- BaGa2Si2As2 (R-3m): r²SCAN+rVV10 computed energy gap 0.00 eV
- ScTe (P-6m2): r²SCAN+rVV10 V/N 25.3 Å³ per atom [lab value: ScTe (P63/mmc): volume = 24.71 Å³/atom (293 K, diffraction)]
- GaN (P42/mnm): r²SCAN density 5.84 g cm⁻³, energy relative to competing phases 56 meV per atom, cohesive energy 4.41 eV atom⁻¹ [lab value: GaN (hexagonal, P63mc): density = 6.07 g/cm³; GaN (wurtzite, P63mc): cohesive energy = 4.64 eV per atom]
- CuMn3Se4 (P-43m): r²SCAN E_form -0.72 eV atom⁻¹
- Be2Ge (Fm-3m): r²SCAN net magnetic moment μ 0.00 Bohr magnetons per atom
- Li2CaH4 (Pnma): r²SCAN density 1.33 g cm⁻³, energy relative to competing phases 78 meV per atom, cohesive energy 2.56 eV atom⁻¹
- HgGe3Si4As2 (C2): r²SCAN+rVV10 modulus of rigidity (G) 50 GPa, Young's modulus of elasticity 123 GPa
- MgScS2 (R-3m): r²SCAN density 3.13 g cm⁻³, energy relative to competing phases 91 meV per atom, cohesive energy 4.72 eV atom⁻¹, D(EF) 0.42 per eV per atom
- ZnIn2HfN4 (Pmn21): r²SCAN+rVV10 net magnetic moment μ 0.00 Bohr magnetons per atom
- HgGa2Si6Se2 (R-3m): TASK computed difference between the minimum direct gap and the fundamental gap with the TASK functional 0.51 eV
- LaMnBiO (P4/nmm): HSE06 largest site-resolved magnetic moment 4.42 μB, net magnetization 0.00 T
- LuY2Au6 (I4/mmm), (114) slab: r²SCAN surface energy γ 1.18 J m-2
- YCu2Si2 (I4/mmm), (101) slab: PBEsol surface energy γ 1.79 J m-2
- YWC2 (Pnma), (001) slab: r²SCAN surface energy γ 1.84 J m-2
- Zr2CoNiGeSb (R3m), (11-20) surface, no spin: r²SCAN ionization potential (IP) 4.01 eV
- Pd2Al2GeSi (Pnma): r²SCAN net magnetic moment μ 0.00 Bohr magnetons per atom
- ZnSi2S (R3m), temperature: 300, mass of: Zn, mass: 28.1: Boltzmann equation in r²SCAN+rVV10, with Zn's mass set to 28.1 r2SCAN Boltzmann-transport lattice thermal conductivity κ_lat at 300 K, averaged over x, y and z, with the mass of one element artificially changed 31.11 W m-1 K-1, largest principal value of the r2SCAN BTE lattice thermal conductivity tensor at 300 K with the mass of one element artificially altered 32.34 W m-1 K-1, minimum over directions of the lattice thermal conductivity κl at 300 K from r2SCAN Boltzmann transport with mass substitution on one element 28.64 W m-1 K-1, lattice thermal conductivity anisotropy κ_max/κ_min at 300 K with one element's mass changed (BTE, r2SCAN) 1.13, isotopically pure average lattice thermal conductivity at 300 K (r2SCAN, BTE, one element's mass changed) 32.13 W m-1 K-1, r²SCAN BTE mode-averaged phonon linewidth normalized by frequency at 300 K with mass substitution on one element 0.82 %
- AgBi3O6 (P21/c): r²SCAN net magnetic moment μ 0.00 Bohr magnetons per atom
- Hg2SiSe4 (Pc): r²SCAN+rVV10 density 6.82 g cm⁻³, energy relative to competing phases -10 meV per atom, cohesive energy 2.82 eV atom⁻¹
- Cu9Cd3O16 (P-4): r²SCAN+U E_form -0.76 eV atom⁻¹
- PbSn3O8 (Immm): G0W0 with spin-orbit coupling computed energy gap 2.24 eV
- RuIn3 (P42/mnm): r²SCAN B0 94 GPa
- Be5GeAs2Se4 (P-4m2): r²SCAN r2SCAN-calculated ε_inf 6.94
- ZrTiN2 (R-3m): r²SCAN with the coupling to phonons r2SCAN Sommerfeld coefficient 6.59 mJ/(mol K²)